Calculated properties

Measurements on NbCrO4 (alloy, P42/mnm) find a bulk modulus of 180 GPa. Calculations on NbCrO$_{4}$ (No. 113) with r2SCAN+U yield a bulk modulus B$_{0}$ of 226 GPa.
Calculations on Nb$_{3}$LaO$_{6}$ (No. 182) (temperature: 300) with Boltzmann equation in r2SCAN yield an average lattice thermal conductivity at 300 K from the Boltzmann transport equation with r2SCAN of 26.35 W/(m K), a r2SCAN phonon thermal conductivity κ$_{ph}$ in the direction of poorest heat conduction at 300 K of 9.75 W/(m K), a lattice thermal conductivity anisotropy κ$_{max}$/κ$_{min}$ at 300 K (r2SCAN) of 3.6, an average frequency-normalised phonon broadening at 300 K at the r2SCAN level of 0.5 % and a relative coherence contribution to the lattice thermal conductivity at 300 K (BTE, r2SCAN) of 1.38 %.
Calculations on SrSiTeO6 (P312) with r²SCAN yield an electronic dielectric constant of 3.12, a lowest optical phonon frequency ω$_{opt}$(Γ) of 128 cm-1 and a maximum phonon frequency ω$_{max}$ at Γ (with NAC) of 826 cm-1.
Calculations on the (111) surface plane of Re$_{2}$TaTi (No. 225) with r²SCAN yield a surface energy σ of 3.6 J/m2.
Calculations on BiO$_{2}$ (No. 216) with r²SCAN yield a net spin moment of 0.0 μB/atom.
Calculations on Sn$_{2}$PtCaO$_{6}$ (No. 65) with HSE yield a calculated minimum direct energy gap of 2.12 eV.
Calculations on the (02$\bar{2}$1) surface plane of Th$_{4}$La$_{3}$N$_{7}$ (No. 146) with r²SCAN yield a surface energy σ of 1.2 J/m2.
Calculations on Ru$_{3}$YB$_{2}$ (No. 191) with GGA-PBEsol yield a net spin moment of 0.0 μB/atom.
Calculations on Ti$_{4}$N$_{3}$ (No. 65) with linear response in PBEsol yield an electron-phonon coupling parameter λ$_{el}$-ph of 0.40.
Calculations on V$_{2}$NbTaLa$_{2}$Sr$_{2}$O$_{12}$ (No. 7) (gap: own, wavelength: 589, thickness: 30) with r2SCAN+U with independent particles and r2SCAN+U's gap yield a polarization anisotropy of the absorption onset of 0.05 eV, an absorption coefficient at 589 nm of 12.77 per μm, a theoretical maximum solar cell efficiency for a film 30 nm thick of 13.5 % and a high-frequency dielectric constant ε$_{∞}$ in the independent-particle approximation of 6.66.
Calculations on Ta$_{3}$Ti$_{3}$N$_{7}$ (No. 146) (wavelength: 633, thickness: 10) with PBEsol, from the optical spectrum yield a ħω_p (Drude) of 2.88 eV.
Calculations on NiCa$_{3}$H (No. 63) with r²SCAN yield a V/N of 22 Å3/atom.